Calculations on ordered WSe0.25Te1.75 [#6] with LDA (remark: doubtful: it includes the strain energy of another functional's geometry) yield a formation enthalpy of -0.15 eV atom⁻¹. Calculations on ordered In0.4Al0.6As0.8Sb0.2 [#119] with r2SCAN yield a formation enthalpy of -0.44 eV atom⁻¹. With PBEsol, we obtain for Ta4AlSn [I422] a formation enthalpy of 0.05 eV atom⁻¹. Calculations on Ta2 W7 [#164] with BLYP (remark: doubtful: it includes the strain energy of another functional's geometry) yield a formation enthalpy of -0.06 eV atom⁻¹. Calculations on IrGe [Pnma] with HSE06 yield a formation enthalpy of -0.45 eV atom⁻¹. Measurements on IrGe (Pnma) find a formation enthalpy of -66.21 kJ/mol (direct synthesis calorimetry). With rev-vdW-DF2, we obtain for Br6 Cd1 Sn2 [#162] a formation enthalpy of -1.03 eV atom⁻¹. With rev-vdW-DF2, we obtain for Cd2 O6 Sn3 Zn1 [#99] a formation enthalpy of -1.13 eV atom⁻¹. With PET-OMat-S (machine-learned potential), we obtain for FePtSe4 [P21/c] a formation enthalpy of -0.25 eV atom⁻¹. With HSE06, we obtain for Br6 Cd1 Ge2 [#162] (remark: doubtful: it includes the strain energy of another functional's geometry) a formation enthalpy of -0.74 eV atom⁻¹. Calculations on Au2 Ba1 Se1 Sn1 Te3 [#1] with r2SCAN (remark: doubtful: it includes the strain energy of another functional's geometry) yield a formation enthalpy of -0.67 eV atom⁻¹. With WC, we obtain for Sr2ZrPbO6 [P21/c] (remark: doubtful: it includes the strain energy of another functional's geometry) a formation enthalpy of -2.65 eV atom⁻¹. With MS1, we obtain for In2 N2 O1 S1 Zn2 [#6] a formation enthalpy of -0.39 eV atom⁻¹. Calculations on Ag4 Cu1 In3 [#156] with optB88-vdW (remark: doubtful: it includes the strain energy of another functional's geometry) yield a formation enthalpy of 0.11 eV atom⁻¹. With rMS-RPBEl, we obtain for Pu1 Si2 [#191] (remark: not the ground state) a formation enthalpy of -0.51 eV atom⁻¹. With r2SCAN, we obtain for Ca1 Ge2 S3 [#164] a formation enthalpy of -0.88 eV atom⁻¹. Calculations on chalcopyrite BeCN2 with PBEsol yield a formation enthalpy of -0.57 eV atom⁻¹. With PET-MAD-S 1.6+D3(BJ) (machine-learned potential), we obtain for AuCd2InS4 [I-42m] a formation enthalpy of -0.64 eV atom⁻¹. Calculations on Cu1 Lu1 O2 [#166] with r2SCAN yield a formation enthalpy of -2.60 eV atom⁻¹. Calculations on ZrIrAs [P-43m] with PBEsol yield a formation enthalpy of -0.52 eV atom⁻¹. With LDA, we obtain for ordered MgS0.25Te0.75 [#160] a formation enthalpy of -0.96 eV atom⁻¹. Calculations on Cl3 Ge1 Rb1 [#38] with PET-MAD-S 1.6 (machine-learned potential) yield a formation enthalpy of -1.48 eV atom⁻¹. With MS-PBEl, we obtain for La4 Mg3 Sn1 [#166] a formation enthalpy of -0.32 eV atom⁻¹. With PBEsol+D3(BJ), we obtain for Al4 Bi1 P3 [#121] a formation enthalpy of -0.29 eV atom⁻¹. Calculations on Li4Cl2IBr [I-4] with PBEsol yield a formation enthalpy of -1.68 eV atom⁻¹. With HSE06, we obtain for NaCu2AsSe4 [P-42m] (remark: doubtful: it includes the strain energy of another functional's geometry) a formation enthalpy of -0.17 eV atom⁻¹. With r2SCAN+rVV10, we obtain for NaHgPS4 [I-4] a formation enthalpy of -0.59 eV atom⁻¹. Calculations on Ag5 Co1 Sn2 [#160] with HSE06 (remark: doubtful) yield a formation enthalpy of 0.01 eV atom⁻¹. Calculations on RuCoSi [P4/nmm] with r2SCAN-L (remark: doubtful: it includes the strain energy of another functional's geometry) yield a formation enthalpy of -0.30 eV atom⁻¹. Calculations on In1 Nb1 O4 [#9] with HSE06 yield a formation enthalpy of -2.27 eV atom⁻¹. With BEEF-vdW, we obtain for Al1 Co3 Ge2 Ti2 W1 [#6] (remark: doubtful: it includes the strain energy of another functional's geometry) a formation enthalpy of -0.28 eV atom⁻¹. With revTPSS, we obtain for ordered Cd0.5Hg0.5S0.5Se0.5 [#46] (remark: doubtful: it includes the strain energy of another functional's geometry) a formation enthalpy of -0.33 eV atom⁻¹. Calculations on Ca1 Ga1 Zn2 [#166] with optB86b-vdW yield a formation enthalpy of -0.25 eV atom⁻¹.